Calculated properties

Compound	Space group	System	Theory	Remark	Result	lab value
TiO2	P1	-	PW91	-	volume per atom 24.8 Å3/atom	TiO2 (P42/mnm): volume 10.38 Å³/atom (diffraction)
ordered PbSe0.5Te0.5	-	2D form	LDA	-	ionization potential (IP) 4.51 eV	-
Cs6OCl4	R-3c	-	HSE06@PBE	-	theoretical bandgap energy 3.71 eV	-
Cd3SeTe2	P3m1	ordering with P3m1 symmetry, 17% of pairs unlike	PBEsol	-	E − E(P3m1 order, 33% unlike pairs) -1.132 meV per atom	-
Mo3VS4Se4	P3m1	-	PBE+D3(BJ)	-	near-Fermi-level density of states (DOS, window half-width ≈ 0.4 eV) 0.142 states/eV per atom; spin polarization near the Fermi level -19.50 %; maximum atom-resolved spin moment 0.750 Bohr magnetons	-
SnPN3	Amm2	-	PET-OMAD-S (machine-learned potential)	-	volume per atom 13.8 Å3/atom	-
Na2O	Pn-3m	-	PBE	-	C11 26.06 GPa; C12 30.05 GPa; C44 14.07 GPa	-
anyuiite (Pb2Au)	-	-	PET-MAD-S 1.6 (machine-learned potential)	without LO-TO splitting	ω_max(Γ) 128 cm-1	-
HfSi5C3Ge3	P3m1	-	LDA	-	near-Fermi-level density of states (DOS, window half-width ≈ 0.4 eV) 0.290 states/eV per atom	-
LaNbO4	P-4m2	-	HSE06	-	theoretical E_g (direct) 3.452 eV	LaNbO4 (monoclinic fergusonite, C2/c): band gap 4.35 eV (powder, UV-vis diffuse reflectance)
Ca6ZnCoTi2O12	R32	-	rigid-ion Morse (force field)	without LO-TO splitting	ω_max(Γ) 801 cm-1	-
ordered TaW0.5Mo0.5Al6	Pmmm	under +4.5% shear between [001] and [010]	EAM (force field)	-	shear stress τ 1.628 GPa	-
NiO	P4_2/mnm	-	PBE	-	volume per atom 11.9 Å3/atom	NiO (Fm-3m): volume 9.12 Å³/atom (diffraction)
CrNbO4	Cmmm	lattice fixed to that of TiNbO4	LAK	-	maximum atom-resolved spin moment 2.841 Bohr magnetons	-
In6TeS5	-	sheet, -0.75% uniaxial strain along a shortest lattice vector	HSE06@PBE	doubtful	ionization potential (IP) 6.81 eV	-
CoCuSn2	P-6m2	uniaxial strain ∥ [11-20]: -1%	PBE	-	lattice parameter a 4.071 Å; lattice constant c 10.18 Å; crystal density 8.239 g/cc; average nearest-neighbor distance 2.572 Å; shortest Co–neighbor distance in the first coordination shell 2.462 Å; longest Co bond length in the first coordination shell 2.651 Å	-
GeBi2Sb2Se7	P3m1	-0.5% equibiaxial strain in (0001)	HSE06@PBE	doubtful: the step to a band edge, which was taken from another method's bands, may not hold here	theoretical E_g (direct) 0.350 eV	-
Sc4Te2Se	R-3m	-2% equibiaxial strain in (0001)	LDA	-	near-Fermi-level density of states (DOS, window half-width ≈ 0.2 eV) 0.966 states/eV per atom	-
Ba2SbI	P4/mmm	-	PBE	-	volume per atom 45.2 Å3/atom	-
ordered W0.5Mo0.5O3	Pm	+3.6% (001) biaxial strain, out-of-plane dimension fixed	rev-vdW-DF2	-	average nearest-neighbor distance 1.796 Å; shortest Mo–neighbor distance in the first coordination shell 1.680 Å; longest Mo bond length in the first coordination shell 2.245 Å	-
Sr2ZrSnO6	P4/mmm	under an applied pressure of 8 GPa	r²SCAN	-	lattice parameter a 4.059 Å; lattice constant c 8.065 Å; crystal density 6.012 g/cc; average nearest-neighbor distance 2.179 Å; average distance from the Sr site to its 12 nearest neighbors 2.864 Å	-
CdSeO4	Cmcm	on the lattice of MgSeO4	PBE	without LO-TO splitting	ω_max(Γ) 923 cm-1	-
hexagonal WO3	P6/mmm	-3% (10-10) biaxial strain, out-of-plane dimension fixed	SevenNet-0 (machine-learned potential)	-	elastic strain energy 43.88 meV per atom; avg. in-plane stress (+ = tension) -16.08 GPa	-
PdRuCo4Pt2	P2/m	-	MACE-MPA-0 (machine-learned potential)	-	frequency of the lowest Γ-point optical mode (negative values denote imaginary frequencies) 47.15 cm-1	-